Simulation summary

At the DFT-PBEsol level, Cd2SnPbGe2P2As2 (P1) (-0.8% biaxial strain in the (100) plane) (remark: without LO-TO splitting) shows a maximum zone-center phonon frequency (no LO-TO splitting) of 315 1/cm. At the hybrid DFT (HSE06) level, trigonal In2AlAs2Sb (P3m1, no. 156) (remark: without LO-TO splitting) shows a maximum zone-center phonon frequency (no LO-TO splitting) of 324 1/cm. At the DFT-PBEsol level, orthorhombic MgPbGeO4 (Pmc21, no. 26) (remark: without LO-TO splitting) shows a maximum zone-center phonon frequency (no LO-TO splitting) of 530 1/cm. At the DFT (r2SCAN) level, tetragonal TaTiNbAu (P4mm, no. 99) (remark: without LO-TO splitting) shows a maximum zone-center phonon frequency (no LO-TO splitting) of 258 1/cm. According to SevenNet-0 (machine-learned potential), tetragonal scheelite BiVO4 (remark: without LO-TO splitting) has a maximum zone-center phonon frequency (no LO-TO splitting) of 753 1/cm. As measured, BiVO4 (monoclinic scheelite (clinobisvanite), C2/c) has a highest zone-centre phonon of 826 cm⁻¹ (powder, Raman spectroscopy). At the DFT (r2SCAN) level, cubic Cs2AgPbF6 (Fm-3m, no. 225) (remark: without LO-TO splitting) shows a maximum zone-center phonon frequency (no LO-TO splitting) of 314 1/cm. According to PET-OMat-S (machine-learned potential), Hg4MgSe4Te (Imm2) (remark: without LO-TO splitting) has a maximum zone-center phonon frequency (no LO-TO splitting) of 264 1/cm. According to DFT-PBEsol, tetragonal B2CTe (I-42d, no. 122) (remark: without LO-TO splitting) has a maximum zone-center phonon frequency (no LO-TO splitting) of 868 1/cm. According to DFT-PBEsol, Heusler TiFe2Sn (Fm-3m) (+5.4% shear strain between [001] and [110]) (remark: without LO-TO splitting) has a maximum zone-center phonon frequency (no LO-TO splitting) of 283 1/cm. At the MACE-MPA-0 (machine-learned potential) level, orthorhombic YCoIn2 (Cmcm, no. 63) (remark: without LO-TO splitting) shows a maximum zone-center phonon frequency (no LO-TO splitting) of 178 1/cm. According to DFT (r2SCAN), ε-TaN (P-62m, no. 189) (at 2 GPa) (remark: without LO-TO splitting) has a maximum zone-center phonon frequency (no LO-TO splitting) of 704 1/cm. According to DFT (r2SCAN), SnSi3Ge4 (P3m1) (remark: without LO-TO splitting) has a maximum zone-center phonon frequency (no LO-TO splitting) of 455 1/cm. At the optB88-vdW level, monoclinic SrBa2PbTeSe3 (Pm, no. 6) (remark: without LO-TO splitting) shows a maximum zone-center phonon frequency (no LO-TO splitting) of 145 1/cm. According to DFT (r2SCAN), defect chalcopyrite ZnGa2Se4 (remark: without LO-TO splitting) has a maximum zone-center phonon frequency (no LO-TO splitting) of 254 1/cm. When ZnGa2Se4 (I-4) is measured, the highest zone-centre phonon is 259 cm⁻¹ (room-temperature Raman). According to DFT (r2SCAN), VFeCoGa (F-43m) (-0.8% biaxial strain in the (001) plane) (remark: without LO-TO splitting) has a maximum zone-center phonon frequency (no LO-TO splitting) of 259 1/cm. At the SevenNet-0 (machine-learned potential) level, CaCuO2 (P4/mmm) (+1% uniaxial strain along [100]) (remark: without LO-TO splitting) shows a maximum zone-center phonon frequency (no LO-TO splitting) of 555 1/cm. Measurements on CaCuO2 (infinite-layer, P4/mmm) find a highest zone-centre phonon of 573 cm⁻¹ (film, 300 K, infrared reflectivity). According to DFT (r2SCAN), orthorhombic Ge4Se2STe (Cmmm, no. 65) (remark: without LO-TO splitting) has a maximum zone-center phonon frequency (no LO-TO splitting) of 181 1/cm. At the HISS level, cubic YZrLi2 (Fm-3m, no. 225) (remark: without LO-TO splitting) shows a maximum zone-center phonon frequency (no LO-TO splitting) of 374 1/cm. At the DFT-PBEsol level, tetragonal CsAgMgTe2 (I-4m2, no. 119) (+3% uniaxial strain along [100]) (remark: without LO-TO splitting) shows a maximum zone-center phonon frequency (no LO-TO splitting) of 248 1/cm. At the MACE-MPA-0 (machine-learned potential) level, cubic ZnV2N4 (Fd-3m, no. 227) (on the lattice of ZnTa2N4) (remark: without LO-TO splitting) shows a maximum zone-center phonon frequency (no LO-TO splitting) of 544 1/cm. At the PET-OMAD-S (machine-learned potential) level, tetragonal InP (P42/mnm, no. 136) (remark: without LO-TO splitting) shows a maximum zone-center phonon frequency (no LO-TO splitting) of 338 1/cm. Measurements on InP (zinc blende, F-43m) find a highest zone-centre phonon of 302 cm⁻¹ (confocal micro-Raman). At the DFT-PBEsol level, rhombohedral Sc2S3 (R-3c, no. 167) (remark: without LO-TO splitting) shows a maximum zone-center phonon frequency (no LO-TO splitting) of 344 1/cm. According to hybrid DFT (HSE06), orthorhombic SnP3 (Pmm2, no. 25) (remark: without LO-TO splitting) has a maximum zone-center phonon frequency (no LO-TO splitting) of 397 1/cm. At the DFT-PBEsol level, hexagonal Ti4InSiC2 (P-6m2, no. 187) (remark: without LO-TO splitting) shows a maximum zone-center phonon frequency (no LO-TO splitting) of 648 1/cm. According to DFT (r2SCAN), monoclinic BaPb2V6O18 (C2, no. 5) (+4.5% shear strain between [001] and [010]) (remark: without LO-TO splitting) has a maximum zone-center phonon frequency (no LO-TO splitting) of 984 1/cm. According to SG4, rhombohedral SrThCl6 (R-3, no. 148) (remark: without LO-TO splitting) has a maximum zone-center phonon frequency (no LO-TO splitting) of 304 1/cm. At the SevenNet-l3i5 (machine-learned potential) level, monoclinic Cs3KAuI2Cl (Pm, no. 6) (remark: without LO-TO splitting) shows a maximum zone-center phonon frequency (no LO-TO splitting) of 104 1/cm. According to DFT (r2SCAN), trigonal MgO (P3m1, no. 156) (remark: without LO-TO splitting) has a maximum zone-center phonon frequency (no LO-TO splitting) of 685 1/cm. Experimentally, MgO (rocksalt, Fm-3m) has a highest zone-centre phonon of 396 cm⁻¹ (single crystal, 300 K, infrared spectroscopic ellipsometry). According to DFT-PBEsol, alpha-AgGaO2 (R-3m, no. 166) (-1% uniaxial strain along [11-20]) (remark: without LO-TO splitting) has a maximum zone-center phonon frequency (no LO-TO splitting) of 655 1/cm. When unstrained AgGaO2 (3-layer polytype, R-3m) is measured, the highest zone-centre phonon is 674 cm⁻¹ (powder, Raman). At the DFT-PBEsol level, orthorhombic IrAuIn2 (Pmmm, no. 47) (remark: without LO-TO splitting) shows a maximum zone-center phonon frequency (no LO-TO splitting) of 164 1/cm. According to DFT (r2SCAN), tetragonal CsBe4As3 (P4/mmm, no. 123) (remark: without LO-TO splitting) has a maximum zone-center phonon frequency (no LO-TO splitting) of 555 1/cm. According to MACE-MPA-0 (machine-learned potential), tetragonal InAsO4 (I41/a, no. 88) (remark: without LO-TO splitting) has a maximum zone-center phonon frequency (no LO-TO splitting) of 750 1/cm.